Simulation summary

Calculations on TiSnS3Se (P3m1) with HSE06 yield a calculated largest energy gap near the Fermi level of 0.608 eV and a calculated HOMO-LUMO gap of 0.608 eV.
With HSE06, we obtain for Te at the Br position in LiH2OBr (No. 63) (25% Te) a calculated largest energy gap near the Fermi level of 3.689 eV and a calculated HOMO-LUMO gap of 0.000 eV.
With PBE0, we obtain for scandium aluminum nitride (Sc3Al2N5) (No. 12) a calculated largest energy gap near the Fermi level of 2.428 eV and a calculated HOMO-LUMO gap of 2.428 eV.
Calculations on GeSiO4 (C2221) with r2SCAN yield a calculated largest energy gap near the Fermi level of 5.090 eV and a calculated HOMO-LUMO gap of 5.090 eV.
Calculations on Se at the As position (next to 3 Al and 1 In) in indium aluminum arsenide (InAl2As3) (No. 44) (16.7% Se) with PW91 yield a calculated largest energy gap near the Fermi level of 0.478 eV and a calculated HOMO-LUMO gap of 0.000 eV.
Calculations on cadmium zinc tin oxide (CdZnSnO4) (No. 74) with LDA yield a calculated largest energy gap near the Fermi level of 0.326 eV and a calculated HOMO-LUMO gap of 0.326 eV.
Calculations on rutile (titania) with HSE06 yield a calculated largest energy gap near the Fermi level of 3.321 eV and a calculated HOMO-LUMO gap of 3.321 eV. In experiments on TiO2 (P42/mnm), the band gap is 3.0 eV (rutile, bulk).
Calculations on O at the F position in LiF2H (No. 166) (1 in 16) with HSE06 yield a calculated largest energy gap near the Fermi level of 6.172 eV, a calculated HOMO-LUMO gap of 2.076 eV, a total spin magnetic moment of the cell of 1 μB and a largest on-site spin moment of 0.763 μB.
Calculations on tetragonal potassium hydrogen fluoride with r2SCANh yield a calculated largest energy gap near the Fermi level of 9.073 eV and a calculated HOMO-LUMO gap of 9.073 eV.
Calculations on Ge2Si (No. 31) with LAK yield a calculated largest energy gap near the Fermi level of 1.011 eV and a calculated HOMO-LUMO gap of 1.011 eV.
With HSE06@PBE, we obtain for a neutral O vacancy (site 2 of 2) in gallium aluminum oxide (GaAl3O6) (No. 146) (40-atom cell) a calculated largest energy gap near the Fermi level of 3.809 eV and a calculated HOMO-LUMO gap of 3.809 eV. When GaAl3O6 (alloy, R-3c) is measured, the band gap is 7.88 eV (film, XPS energy-loss onset).
With B3LYP, we obtain for Bi substituting for Si in Si2N2O (Cmc21) (25% Bi) a calculated largest energy gap near the Fermi level of 3.056 eV, a calculated HOMO-LUMO gap of 1.452 eV, a total spin magnetic moment of the cell of 1 μB and a largest on-site spin moment of 0.244 μB.
With PBE0, we obtain for a neutral O vacancy (site 2 of 3) in TiSi3O8 (No. 65) (24-atom cell) (remark: doubtful) a calculated largest energy gap near the Fermi level of 2.786 eV.
Calculations on a neutral B vacancy in boron monophosphide (BP) (No. 119) (under +1.6% of biaxial strain in the (001) plane, 32-atom cell) with LDA yield a calculated largest energy gap near the Fermi level of 0.332 eV and a calculated HOMO-LUMO gap of 0.000 eV. Experiment gives undoped BP (zinc blende, F-43m) a band gap of 2.0 eV.
With HSE06+D3(BJ)-ATM, we obtain for lanthanum yttrium niobium oxide (LaYNb2O8) (No. 5) a calculated largest energy gap near the Fermi level of 5.091 eV and a calculated HOMO-LUMO gap of 5.091 eV.
With HSE06+D3(BJ)-ATM, we obtain for N at the O position (site 2 of 4) in Ba2SrZr2SnO9 (No. 65) (1 in 18) a calculated largest energy gap near the Fermi level of 2.371 eV, a calculated HOMO-LUMO gap of 2.284 eV, a total spin magnetic moment of the cell of 1 μB and a largest on-site spin moment of 0.657 μB.
Calculations on Pb substituting for In in CdInAlO4 (R3m) (under +1.5% of biaxial strain in the (0001) plane (on the ordered crystal's own axes), 1 in 4) with r2SCAN (remark: doubtful) yield a calculated largest energy gap near the Fermi level of 0.733 eV.
With GFN1-xTB (tight binding), we obtain for a neutral Se-on-W antisite (next to 6 S) in W2Mo2S7Se (Cm) (24-atom cell) a calculated largest energy gap near the Fermi level of 0.564 eV and a calculated HOMO-LUMO gap of 0.200 eV.
With r2SCAN, we obtain for a neutral As vacancy in Ga4P2SbAs (No. 82) (40-atom cell) a calculated largest energy gap near the Fermi level of 0.611 eV and a calculated HOMO-LUMO gap of 0.000 eV.
With B3LYP, we obtain for Zn2SSe (No. 156) (under +3% of biaxial strain in the (0001) plane) a calculated largest energy gap near the Fermi level of 2.955 eV and a calculated HOMO-LUMO gap of 2.955 eV.
Calculations on Sc at the Lu position in lanthanum lutetium oxide (LaLuO3) (No. 156) (1 in 6) with HSE06 yield a calculated largest energy gap near the Fermi level of 5.462 eV and a calculated HOMO-LUMO gap of 5.462 eV. Measurements on LaLuO3 (Pnma) find an optical gap of 5.6 eV (at an unstated temperature, on a single crystal).
With HSEsol, we obtain for matlockite-type BaFCl (No. 129) a calculated largest energy gap near the Fermi level of 6.700 eV and a calculated HOMO-LUMO gap of 6.700 eV.
Calculations on tin(IV) sulfide (SnS2) (No. 141) with MS2 yield a calculated largest energy gap near the Fermi level of 1.575 eV and a calculated HOMO-LUMO gap of 1.575 eV. Measurements on SnS2 (2H, P-3m1) find a band gap of 2.2 eV (indirect).
With PBE0, we obtain for Li3Cl2Br (No. 156) a calculated largest energy gap near the Fermi level of 6.957 eV and a calculated HOMO-LUMO gap of 6.957 eV.